First-principles data

MGGAC gives NbCu3 (space group Pm-3m) (remark: doubtful) a total magnetic moment per atom of 0.00 Bohr magnetons per atom. DFT (r2SCAN) gives ScBiSe₃ (space group P2₁/m) a static dielectric constant of 32.5. B3PW91 gives stannite-type CZSiS a computed direct band gap of 2.869 eV. Measurements on Cu2ZnSiS4 (wurtz-stannite, Pmn21) find a smallest direct gap of 3.32 eV (300 K). r2SCAN+rVV10 gives BaZrN₂ (space group P4/nmm) (uniaxial strain ∥ [001]: +3%) an effective mass of electrons of 0.33 m_e. PET-OMAD-S (machine-learned potential) predicts that MgCuSn₂Sb₄ (space group I4̄) has a VRH shear modulus G of 10.51 GPa, a Hill-averaged Young's modulus of 29.19 GPa, a C11 of 51.67 GPa, a C12 of 41.03 GPa, a C13 of 38.85 GPa and a C33 of 52.36 GPa. B1WC gives ScInS₂ (space group R3̄m) a volume per atom of 21.7 Å³ per atom. rVV10 predicts that C8H8BrNO2 (space group P21) (at 2 GPa) has a volume per atom of 9.2 Å³ per atom. Experimentally, C8H8BrNO2 (P21) at ambient pressure has a volume of 10.97 Å³/atom (296 K, diffraction). v2-sregTM predicts that Ti₃STe₅ (space group P3m1) has a D(E) averaged from about 0.2 eV below to about 0.2 eV above E_F of 0.465 states/eV per atom. DFT (PBEsol) predicts that Hg3Zn5S5Se3 (space group P3m1) (+0.5% biaxial strain in the (0001) plane) has a strain energy of 0.289 meV atom⁻¹ and a mean in-plane stress (negative in compression) of 0.521 GPa. hybrid DFT (HSE06) gives LaAuAg (space group I4mm) a D(E) averaged from about 0.2 eV below to about 0.2 eV above E_F of 0.393 states/eV per atom and an average electron speed at the Fermi level of 7.196 10⁵ m/s. DFT (r2SCAN) gives Y₂SeO₆ (space group I4̄2m) (-3% biaxial strain parallel to (110)) a (110) out-of-plane strain of 2.393 %. MACE-MPA-0 (machine-learned potential) gives Ni3Co3Ga2 (space group Pmmm) a volume per atom of 11.6 Å³ per atom.